| Compound | Space group | Case | Method | Remark | Incompressibility [GPa] | measured |
|---|---|---|---|---|---|---|
| CsCl-type nickel monoaluminide | - | - | BLYP | - | 144 | bulk modulus 166 GPa |
| brucite MDH | P$\bar{3}$m1 | - | r2SCANh, Reuss's bound, as under hydrostatic pressure | - | 47 | bulk modulus 39.6 GPa (brucite) |
| La$_{2}$Zr$_{2}$O$_{7}$ (lanthanum zirconium oxide) | Fd$\bar{3}$m | - | vdW-DF3-opt2 | - | 165 | bulk modulus 168 GPa (powder, synchrotron XRD in a diamond anvil cell) |
| wolframite-type manganese tungsten oxide | - | - | AM05 | - | 128 | bulk modulus 131 GPa (single crystal, high-pressure single-crystal diffraction of Macavei and Schulz) |
| LiLuF4 | I41/a | - | PBEsol | - | 89 | bulk modulus 85 GPa (tetragonal I4_1/a, Birch-Murnaghan fit to experimental P-V data) |
| defect stannite HgIn$_{2}$Te$_{4}$ | - | r2SCAN+rVV10 optimized structure | RPA | - | 31 | bulk modulus 29.9 GPa (defect stannite, single crystal, 77 K or room temperature, ultrasonic pulse superposition) |
| paraelectric antimony sulphoiodide | - | - | SCAN, Reuss's bound, as under hydrostatic pressure | - | 16 | - |
| ilmenite FeTiO3 | R-3 | - | rev-vdW-DF2 | - | 190 | bulk modulus 170 GPa (ilmenite, 298 K) |
| rock-salt SrTe | Fm-3m | - | PBE0 | - | 34 | bulk modulus 40 GPa |
| hcp elemental terbium | P6$_{3}$/mmc | - | LAK | - | 42 | bulk modulus 39.9 GPa |
| body-centered cubic wolfram | - | - | r²SCAN | - | 325 | bulk modulus 311 GPa (bcc, single crystal, 300 K, adiabatic) |
| zircon-type yttrium chromate(V) | - | - | PBE | - | 124 | bulk modulus 136 GPa (zircon, powder, 300 K, high-pressure XRD) |
| hcp elemental ruthenium | - | - | r2SCAN+D3 | - | 351 | bulk modulus 320.8 GPa (hcp) |
| Cr2O3 | R-3c | - | LAK | - | 228 | bulk modulus 233.9 GPa (α-Al2O3 type (trigonal), single crystal, 293 K, adiabatic, Hill average, ultrasonic pulse) |
| zincblende gallium(III) antimonide | F$\bar{4}$3m | r2SCAN+rVV10 optimized structure | AFQMC, under hydrostatic pressure | in a supercell of 8 atoms, carried to the infinite crystal by the RPA | 70 | bulk modulus 55 GPa (crystalline) |
| rocksalt barium monosulfide | Fm$\bar{3}$m | - | PBE+D3 | - | 45 | bulk modulus 55.6 GPa |
| YAG (yttrium aluminium garnet) | - | - | LAK | - | 186 | bulk modulus 180.3 GPa (garnet) |
| LiCrGe$_{2}$O$_{6}$ | P2$_{1}$/c | - | PBE+U | - | 96 | - |
| Mn$_{5}$Si$_{3}$O$_{12}$ garnet | - | - | r2SCAN+rVV10 | - | 166 | bulk modulus 151.6 GPa (garnet, single crystal, K0' = 6.4, high-pressure X-ray diffraction) |
| cubic sodium chlorate | - | - | r²SCAN | - | 30 | bulk modulus 25.58 GPa (cubic, 298 K, adiabatic, from single-crystal constants, ultrasonic pulse) |
| BaMnF$_{4}$ (barium manganese tetrafluoride) | Cmc2$_{1}$ | - | vdW-DF3-opt2, Reuss's bound, as under hydrostatic pressure | - | 51 | - |
| KAl$_{3}$(SO$_{4}$)$_{2}$(OH)$_{6}$ | R$\bar{3}$m | - | r2SCAN+D4, Reuss's bound, as under hydrostatic pressure | - | 61 | - |
| inyoite (CaB$_{3}$O$_{3}$(OH)$_{5}$·4H$_{2}$O) | - | - | rev-vdW-DF2 | it relaxed far from the starting structure | 34 | - |
| WB$_{4}$ (tungsten tetraboride) | P6$_{3}$/mmc | - | r2SCAN+D4 | - | 310 | WB4 (hexagonal hP10, P63/mmc): bulk modulus 262.5 GPa (single crystal, 295 K, single-crystal X-ray diffraction under pressure to 54 GPa) |
| GdAl$_{2}$ | Fd$\bar{3}$m | - | B3LYP | - | 75 | bulk modulus 78 GPa |
| filled skutterudite LaFe$_{4}$Sb$_{12}$ | - | - | PBEsol, Reuss's bound at 300 K, on the crystal relaxed again in that | - | 96 | bulk modulus 88.9 GPa (polycrystal, experimental value quoted from Recknagel et al.) |
| calcite-type cadmium(II) carbonate | - | - | optB86b-vdW | - | 101 | bulk modulus 97 GPa |
| monoclinic ZrO2 | P21/c | - | revPBE | - | 177 | bulk modulus 159 GPa (powder, 298 K, synchrotron X-ray diffraction under hydrostatic pressure) |
| Re2C | P63/mmc | - | r2SCAN0 | - | 466 | bulk modulus 405 GPa (powder XRD under compression) |
| CeS (cerium monosulfide) | Fm$\bar{3}$m | - | optB86b-vdW | - | 94 | bulk modulus 82 GPa |
| rocksalt caesium fluoride | Fm$\bar{3}$m | - | AM05 | - | 22 | bulk modulus 23.5 GPa (rock-salt) |
| Re$_{2}$P | Pnma | at the r²SCAN equilibrium geometry | RPA | - | 313 | bulk modulus 304 GPa (powder) |